Calculated properties

formula & symmetry & system & method & result & experiment \\
\hline
hexagonal WSi2 & - & -4.5% (0001) biaxial strain & HSE06 & calculated minimum direct band gap 1.152 eV & - \\
GePb3C3Sn & Pm & -2% (100) biaxial strain & PBEsol & N(E) within ~0.2 eV of EF 0.182 states/eV per atom; ΔE vs. the undeformed cell 8.999 meV per atom; mean in-plane stress σ∥ (positive = tensile) -3.366 GPa & - \\
FeNiB & Fmmm & under uniaxial strain of +3% in the [001] direction & SCAN & net magnetic moment μ 0.82 Bohr magnetons per atom & - \\
2H-SiC & - & initialized in the wurtzite phase & PBEsol & energy relative to the R3m phase 2.87 meV per atom & - \\
δ′-Ti2N & - & +1.6% (001) biaxial strain & PBE & cell length a 4.215 Å; lattice parameter c 8.789 Å; calculated density 4.668 g/cm3; avg. NN distance rNN 2.039 Å; distance from nitrogen to the closest atom in its first coordination shell 2.039 Å; maximum distance from N to its first-shell neighbors 2.113 Å & unstrained Ti2N (I41/amd): a = 4.149, c = 8.786 Å (powder neutron diffraction); unstrained Ti2N (P42/mnm): density 4.91 g/cm³ (X-ray density) \\
YLaSi2O7 & C2 & - & PBEsol & ⟨d⟩ from the La site to its 6 NNs 2.417 Å & - \\
IrNiSi & F-43m & - & PBEsol & average volume per atom 13.8 Å3/atom & - \\
SmPd2Ga2 & I4/mmm & under uniaxial strain of -1.6% in the [100] direction & MACE-MPA-0 (machine-learned potential) & average volume per atom 19.2 Å3/atom & unstrained SmPd2Ga2 (I4/mmm): volume 18.52 Å³/atom (298 K, diffraction) \\